## β-silicon nitride, under biaxial strain of +1.5% in the (0001) plane
GGA-PBEsol results
calculated minimum vertical band gap: 4.410 eV
expt.: unstrained Si3N4 (Fd-3m): band gap 4.85 eV (powder, soft X-ray emission and absorption)

## VCrBa2S6 in P-3m1, #164, using the Ba2TiVS6 cell parameters
GGA-PBEsol results
N(E) within ~0.2 eV of EF: 0.382 states/eV per atom
spin polarization near the Fermi level: 54.17 %
maximum site-projected spin moment: 2.054 μB

## In2Ga4N3Sb3 in Cm, #8
GGA-PBEsol results
formation enthalpy: 0.03 eV per atom

## H4MgZnO4 in C2/m, #12, -0.75% uniaxial strain parallel to [010]
LDA results
V/N: 7.3 Å³ per atom